{"compound": "triclinic RbCdIrBrCl₅", "space_group": "P1", "method": "TM", "volume [Å³/atom]": 30}
{"compound": "monoclinic CaCdBi₂S₄Br₂", "space_group": "C2/m", "method": "GGA-PBEsol", "remark": "doubtful", "electron effective mass [m_e]": 0.37}
{"compound": "Ni2AuCd", "space_group": "P4/mmm", "method": "GGA-PBEsol", "formation energy [eV/atom]": 0.0}
{"compound": "wurtzite manganese(II) telluride", "experiment": "MnTe (P63/mmc): volume = 25.08 Å³/atom (diffraction)", "method": "PET-OMat-S (machine-learned potential)", "remark": "not the ground state", "volume [Å³/atom]": 32}
{"compound": "W3MoN4", "space_group": "P-6m2", "method": "r²SCAN", "formation energy [eV/atom]": -0.2}
{"compound": "monoclinic InGa₂AlN₂As₂", "space_group": "Pm", "method": "r²SCAN+SOC", "volume [Å³/atom]": 17}
{"compound": "cubic Mn₂CoSn", "space_group": "F4̄3m", "system": "-1.2% uniaxial strain along [111]", "experiment": "unstrained Mn2CoSn (F-43m): a = 6.059 Å (polycrystal, powder XRD)", "method": "r²SCAN", "lattice constant a [Å]": 6.192, "density [g/cm³]": 8.045, "mean distance to the nearest neighbour [Å]": 2.644, "shortest distance from Sn to its first shell of neighbours [Å]": 2.659, "longest distance from Sn to its first shell of neighbours [Å]": 2.689, "mean transverse strain [%]": 0.311}
{"compound": "tetragonal Ni₂AgIn", "space_group": "P4/mmm", "method": "GGA-PBEsol", "volume [Å³/atom]": 14}
{"compound": "InGaAl4N3P3", "space_group": "Cm", "system": "-1.5% uniaxial strain along [100]", "method": "r²SCAN", "lattice constant a [Å]": 18.26, "lattice constant b [Å]": 3.571, "lattice constant c [Å]": 5.773, "density [g/cm³]": 3.769, "mean distance to the nearest neighbour [Å]": 2.044, "shortest distance from In to its first shell of neighbours [Å]": 2.190}
{"compound": "monoclinic La₄S₂TeSeH₄", "space_group": "C2/m", "method": "r²SCAN+D4", "remark": "doubtful: it includes the strain energy of another functional's geometry", "formation energy [eV/atom]": -1.8}
{"compound": "L12 MnNi3", "space_group": "Pm-3m", "system": "-2% uniaxial strain along [001]", "experiment": "unstrained MnNi3 (Pm-3m): volume = 11.60 Å³/atom (diffraction)", "method": "r²SCAN", "volume [Å³/atom]": 11}
{"compound": "infinite-layer barium cuprate", "method": "OFR2", "formation energy [eV/atom]": -1.7}